Pb₄HgSTe₄ (space group R3m) by DFT-PBEsol -> electron effective mass 0.46 mₑ
ordered Hf₁.₅Ti₀.₅Rh (space group P4mm) by MS-B86bl -> atomic volume 18 Å³/atom
TiMo2B4 (space group Immm) by DFT-PBEsol (remark: without LO-TO splitting) -> ω_max(Γ) 840 cm⁻¹
VInSbF₆ (space group P3), (0001) biaxial strain, ε = -1% by DFT-HSE06 -> calculated electronic band gap 2.6 eV
BaCa₂SeO₆ (space group R3̄) by DFT-r2SCAN -> atomic volume 14 Å³/atom
Sr₂CaSnTe₂Se₂ (space group P2/m), +3.6% shear deformation between [001] and [010] by HSE12 -> calculated Eg^dir 2.504 eV
Li2HfBr2I4 (space group C2/m) by AM05 (remark: doubtful) -> harmonic average of the effective mass of holes over crystal directions 1.450 mₑ
alpha-stannous sulfide by WC -> calculated electronic band gap 0.9 eV; vs observed: band gap 1.01 eV (powder, diffuse reflectance spectroscopy)